Computed values

crystal & symmetry & method & average volume per atom [Å3/atom] & measured \\
\hline
matlockite-type lead bromofluoride & - & OFR2 & 22 & volume = 22.10 Å³/atom (diffraction) \\
zircon-type YAsO4 & I41/amd & revPBE+D3 & 13 & volume = 12.40 Å³/atom (diffraction) \\
B2 AuSc & - & LAK & 20 & volume = 19.14 Å³/atom (diffraction) \\
chalcopyrite ZnGeP2 & I-42d & B3LYP & 21 & volume = 20.05 Å³/atom (diffraction) \\
columbite-type nickel(II) niobate & - & revPBE & 12 & volume = 11.16 Å³/atom (diffraction) \\
rock-salt uranium mononitride & - & revPBE+D3 & 14 & volume = 14.62 Å³/atom (diffraction) \\
B11 AgTi & - & vdW-DF2 & 19 & AgTi (P4/mmm): volume = 17.17 Å³/atom (diffraction) \\
1T-TiTe2 & P-3m1 & DFT (r2SCAN) & 30 & volume = 26.76 Å³/atom (diffraction) \\
antifluorite lithium sulphide & - & r²SCAN+D3 & 15 & volume = 15.62 Å³/atom (diffraction) \\
CeNaP2Se6 & P2_1/c, #14 & r²SCAN+D4 & 25 & volume = 25.52 Å³/atom (293 K, diffraction) \\
ytterbium orthophosphate & I4_1/amd, #141 & LAK & 12 & volume = 11.52 Å³/atom (diffraction) \\
indium(III) phosphide & - & vdW-DF2 & 28 & volume = 25.27 Å³/atom (diffraction) \\
Ni3V2O8 & Cmce & rev-vdW-DF2 & 11 & volume = 10.74 Å³/atom (diffraction) \\
spherocobaltite (cobalt(II) carbonate) & - & DFT (LDA) & 8 & volume = 9.37 Å³/atom (diffraction) \\
γ-cuprous bromide & F-43m, #216 & RPBE & 25 & volume = 23.03 Å³/atom (diffraction) \\
defect chalcopyrite zinc indium telluride & - & HSE06+D3 & 32 & - \\
Nb2K4S11 & Pca2_1, #29 & vdW-DF3-opt2 & 25 & volume = 25.87 Å³/atom (293 K, diffraction) \\
orthorhombic dibarium silicate & Pnma, #62 & rev-vdW-DF2 & 16 & volume = 15.84 Å³/atom (diffraction) \\
chalcopyrite AgGaSe2 & I-42d & MS2 & 25 & volume = 24.26 Å³/atom (diffraction) \\
carbon & Fd-3m, #227 & revTPSS & 6 & volume = 5.67 Å³/atom (323 K, diffraction) \\
ZrPd & Cmcm & DFT (r2SCAN) & 19 & - \\
otavite (cadmium(II) carbonate) & R-3c, #167 & PET-OMATPES (a learned potential that was trained on r²SCAN), at its own relaxed structure and not DFT's & 12 & volume = 11.39 Å³/atom (diffraction) \\
CdDyCsSe3 & Cmcm, #63 & hybrid DFT (HSE06) & 32 & volume = 31.00 Å³/atom (153 K, diffraction) \\
claudetite (diarsenic trioxide) & - & DFT-PBEsol & 16 & volume = 16.56 Å³/atom (diffraction) \\
Dy-211 (CuDy2BaO5) & - & r²SCAN+D3 & 13 & volume = 13.73 Å³/atom (diffraction) \\
MoPt2-type Pt2V & - & PBE+D3 & 14 & volume = 14.39 Å³/atom (diffraction) \\
LaRh & Cmcm & DFT (r2SCAN) & 24 & - \\
wolframite-type magnesium molybdate & P2/c, #13 & RPBE & 12 & MgMoO4 (C2/m): volume = 13.23 Å³/atom (293 K, diffraction) \\
layered VLiO2 & R-3m, #166 & DFT-PBE & 9 & - \\
NaCl-type ytterbium(II) selenide & - & revPBE+D3 & 24 & volume = 22.67 Å³/atom (diffraction) \\
AlNiY & P-62m, #189 & DFT-PBEsol & 18 & - \\
YbNaS2 & R-3m, #166 & optB86b-vdW & 22 & volume = 21.68 Å³/atom (293 K, diffraction) \\